First-principles data

monoclinic ZrHf<sub>2</sub>SSe<sub>5</sub> (Cm) / HSE06@PBE / calculated band gap: 1.1 eV
trigonal ZnMgO<sub>2</sub>(11-20) surface (P3m1), thickness t = 4.9 Å / PBEsol+D3 / calculated band gap: 2.3 eV [measured: ZnMgO2 (alloy, P63mc): band gap 4.5 eV (film)]
monoclinic Ga<sub>2</sub>BeO<sub>4</sub> (P2<sub>1</sub>/m) / r2SCAN / calculated band gap: 3.5 eV
orthorhombic Pt<sub>2</sub>TiZrSi<sub>2</sub>(100) surface (Pmn2<sub>1</sub>), thickness t = 3.8 Å / PBEsol / calculated band gap: 0.0 eV
orthorhombic SnSi<sub>5</sub> (Imm2) / LDA / calculated band gap: 0.2 eV
orthorhombic ZnMg<sub>3</sub>S<sub>4</sub> (Cmmm) / HSE06@PBE / calculated band gap: 2.3 eV
tetragonal Al<sub>4</sub>GaP<sub>5</sub> (I-4m2) / HSE06 / calculated band gap: 2.3 eV
zirconium, thin (0001)-oriented layer, thickness ≈ 13 Å, Ti substituted for the outermost Zr / PBE / calculated band gap: 0.0 eV
monoclinic SnGeS<sub>2</sub>(010) surface (Cm), thickness t = 5.9 Å / LDA / calculated band gap: 0.5 eV
ScAlN2 (R-3m) / rSCAN / calculated band gap: 1.2 eV
trigonal SiGe(11-20) surface (P-3m1), H-passivated thin film, t = 9.9 Å / HSEsol / calculated band gap: 1.7 eV [measured: Si0.5Ge0.5 (alloy, amorphous): optical gap 1.43 eV (film, hydrogenated a-Si,Ge:H, about 50 at.% Ge, magnetron sputtered, Tauc plot)]
rhombohedral TiHfBiLiO<sub>6</sub> (R3) / LAK / calculated band gap: 3.2 eV
molybdite (molybdenum trioxide), 2D sheet, 2 monolayers / PBE0@PBE / calculated band gap: 4.2 eV [measured: bulk MoO3 (orthorhombic alpha-MoO3, Pnma): band gap 3.2 eV]
orthorhombic CuY<sub>2</sub>KS<sub>4</sub> (Cmcm) / r2SCAN+D3(BJ)-ATM / calculated band gap: 1.2 eV
orthorhombic zirconia(100) surface (Pca2<sub>1</sub>), thickness t = 10.6 Å / AM05 / calculated band gap: 3.7 eV [measured: bulk ZrO2 (P21/c): band gap 5.5 eV]
rhombohedral AlGaN<sub>2</sub> (R-3m) / HSE06@PBE / calculated band gap: 3.4 eV